First-principles data

DFT-r2SCAN predicts that Hf2 N4 Zr1 (Pnma) has a ΔEf of -1.80 eV/atom.

DFT-r2SCAN gives a (11-26)-oriented F3 Li1 Mg1 surface (R3c) a surface formation energy of 0.89 J/m².

DFT-r2SCAN predicts that Ir1 Si2 (Fm-3m) has a shear modulus G of 28 GPa and a Young's modulus (Y) of 81 GPa.

DFT-r2SCAN predicts that wurtz-stannite AgCd2GaS4 has a V/N of 23.5 Å³ per atom. In the lab, AgCd2GaS4 (Pmn21) shows a volume of 23.30 Å³/atom (293 K, diffraction).

r2SCAN+U predicts that Al1 Mo1 O3 (P2_1/m) has a largest site-resolved magnetic moment of 1.72 μ_B, a μ0M of 0.00 T and a magnetic energy difference ΔE = E_other − EFM (lowest-energy other order) of -78 meV per magnetic atom.

an optimally tuned hybrid with spin-orbit coupling gives Hf3 O8 Sr2 (C2/m) a theoretical VBM–CBM gap of 7.02 eV.

rev-vdW-DF2 gives a (11-21)-oriented Sb1 Te2 surface (P-3m1) a work function Φ of 4.83 eV.

HSE06 with spin-orbit coupling gives Ag2MgGeO4 (I-4) a ΔEg (smallest vertical gap minus band gap, HSE06 with SOC) of 0.20 eV and an Eg(HSE06) − Eg(HSE06+SOC) of 0.04 eV.